- monoclinic Cr8 Mg3 Ni1 O16 [Cm]: PBE+U cell volume per atom 10.8 Å³/atom
- rhombohedral Bi1 S2 Tl1 [R$\bar{3}$m], ε_[11$\bar{2}$0] = -3.6%, uniaxial: PET-OMat-S (machine-learned potential) total energy per atom referenced to zero strain 5.740 meV atom⁻¹, uniaxial stress (tension positive) -1.839 GPa
- W3GeSi5 [Cm]: DFT-r2SCAN (remark: doubtful) near-Fermi-level density of states (DOS, window half-width ≈ 0.2 eV) 0.075 states/eV per atom
- monoclinic Al1 As4 Ga2 In1 [Cm], at the lattice parameters of InGa$_2$AlP$_4$: DFT (LDA) calculated minimum direct band gap 0.588 eV
- rhombohedral Li1 Sb1 Se2 [R$\bar{3}$m]: DFT-PBEsol mass density 5.315 g/cm^3, avg. NN distance r$_{NN}$ 2.798 Å, lattice parameter a 4.006 Å, length of lattice vector c 19.33 Å, mean bond length between the Li site and its 6 nearest neighbours 2.776 Å
- cubic Si2 Ti1 [Fm$\bar{3}$m]: vdW-DF-cx cell volume per atom 17.6 Å³/atom; vs experiment: Si2 Ti1 (Fddd): volume 14.14 Å³/atom (diffraction)
- chalcopyrite MgSiN2 [I-42d], -2.4% biaxial strain in the (001) plane: r²SCAN+D4 total energy per atom referenced to zero strain 7.503 meV atom⁻¹, mean in-plane stress σ$_∥$ (positive = tensile) -4.830 GPa
- orthorhombic In1 Sb1 [Pmmn]: DFT-PBEsol cell volume per atom 27.1 Å³/atom; vs experiment: In1 Sb1 (F-43m): volume 33.98 Å³/atom (diffraction)
- tetragonal Cu2 Te2 Tl1 [I4/mmm]: DFT-PBEsol ρλ product along [001] 67.39 10⁻¹⁶ Ω m²
- orthorhombic Al2 Lu1 O6 Y1 [Imm2], at the lattice parameters of LaYAl$_2$O$_6$: DFT-PBE calculated energy gap 4.30 eV
- rhombohedral Mo1 O6 Ta3 [R3], ε_[0001] = -0.5%, uniaxial: DFT-PBEsol mean lateral strain ε$_{lat}$ 0.187 %
- hexagonal Ga1 In1 Se2 [P$\bar{6}$m2]: MACE-MPA-0+D3(BJ) (machine-learned potential) cell volume per atom 27.0 Å³/atom
- orthorhombic Ge6 Si5 Sn1 [Pmm2], ε_[100] = -0.5%, uniaxial: DFT-HSE06 (remark: doubtful: the step to a band edge, which was taken from another method's bands, may not hold here) calculated energy gap 0.80 eV
- delta-NbN: DFT-PBEsol near-Fermi-level density of states (DOS, window half-width ≈ 0.2 eV) 0.441 states/eV per atom, mean Fermi speed 8.731 10⁵ m/s
- orthorhombic Hf1 O8 Sn3 [Cmmm]: SCAN hole effective mass (harmonic mean over directions) 0.988 m₀
- monoclinic Hf1 Pt1 Se4 [P2/m]: DFT-PBE (remark: doubtful: the gap is so narrow that the bands may be crossed or inverted) calculated energy gap 0.06 eV